When ZrCl4 (P2/c) (+0.75% biaxial strain in the (010) plane) is calculated with HSE06@PBE, the calculated direct band gap is 5.215 eV. When ordered In0.5Ga0.5S0.75Se0.25 (#156) (+1% (0001) biaxial strain) is calculated with HSE06@PBE, the calculated direct band gap is 1.392 eV. When WMoS2Te2 (P-6m2) (at 6 GPa) is calculated with PBE+D3(BJ) (remark: doubtful: the gap is so narrow that the bands may be crossed or inverted), the calculated direct band gap is 0.573 eV. We ran optB88-vdW on GaAsP2S6 (#4) and found that its calculated direct band gap is 0.949 eV. When zincblende BeS (ε_[001] = +0.75%, uniaxial) is calculated with DFT (PBEsol), the calculated direct band gap is 5.528 eV. We ran HSE06@PBE on LaYO3 (#156) (ε_[11-20] = +3%, uniaxial) and found that its calculated direct band gap is 6.248 eV. When AlB5N6 (#146) (at a pressure of 2 GPa) is calculated with HSE06@PBE, the calculated direct band gap is 7.041 eV. We ran DFT (PBE) on TiSn3S4Se4 (#156) (+1.5% (0001) biaxial strain) and found that its calculated direct band gap is 0.400 eV. Experiment gives unstrained Si3N4 (c (cubic), Fd-3m) a band gap of 4.8 eV. We ran HSE06@PBE on spinel Si3N4 (+1.5% (001) biaxial strain) and found that its calculated direct band gap is 4.455 eV. When MgSnO2 (#99) (at a pressure of 4 GPa) is calculated with PBE+D3(BJ), the calculated direct band gap is 1.635 eV. We ran HSEsol on ordered GaSe0.5S0.5 (#187) and found that its calculated direct band gap is 1.898 eV. When ordered Ge0.5Si0.5O2 (#65) is calculated with hybrid DFT (HSE06), the calculated direct band gap is 4.781 eV. When CsCl-type CsAu (at a pressure of 6 GPa) is calculated with GLLB-SC, the calculated direct band gap is 2.295 eV. Experiment gives Cd0.75Hg0.25Te (alloy, F-43m) an optical gap of 1.15 eV (film, electrodeposited as x = 0.72, annealed at 300 C with Hg loss, optical absorption). We ran HSE06@PBE on ordered Cd0.75Hg0.25Te (#8) (+2% (100) biaxial strain) and found that its calculated direct band gap is 0.707 eV. As measured, In0.5Ga0.5N (alloy, wurtzite, P63mc) has a band gap of 1.75 eV (film, 295 K, optical absorption). When InGaN2 (P-4m2) is calculated with PBE0@PBE, the calculated direct band gap is 1.973 eV. We ran DFT (r2SCAN) on K3B2Ta2NbO12 (Amm2) and found that its calculated direct band gap is 2.954 eV. We ran hybrid DFT (HSE06) on Na3ScCl6 (P21/c) (-2.4% biaxial strain in the (001) plane) and found that its calculated direct band gap is 5.744 eV. When PbTiO3 (#221) (using the PbZrO3 cell parameters) is calculated with GW (G0W0@PBE), the calculated direct band gap is 2.716 eV. In the lab, unstrained SnS2 (P-3m1) shows a smallest direct gap of 2.88 eV (optical measurement). When 2H-SnS2 (ε_[1-100] = -1.2%, uniaxial) is calculated with PBE+D3, the calculated direct band gap is 1.859 eV. In the lab, GaAlO3 (alloy, R-3c) shows a band gap of 6.45 eV (film, XPS energy-loss onset). When GaAlO3 (R3) is calculated with DFT (PBE), the calculated direct band gap is 4.085 eV. We ran B3LYP on ScAlO3 (#161) (at a pressure of 6 GPa) and found that its calculated direct band gap is 7.089 eV. In the lab, MgO (Fm-3m) shows a band gap of 7.6 eV. When wurtzite MgO is calculated with GW (G0W0@LDA), the calculated direct band gap is 5.840 eV. In experiments on unstrained CaF2 (fluorite, Fm-3m), the smallest direct gap is 11.7 eV (single crystal, Γ15-Γ1 interband transition, above exciton peak, reflection spectra). We ran DFT (PBEsol) on fluorite CaF2 (using the CdF2 cell parameters) and found that its calculated direct band gap is 7.246 eV. We ran DFT (PBE) on ordered In0.5Ga0.5AlO3 (#146) and found that its calculated direct band gap is 3.106 eV.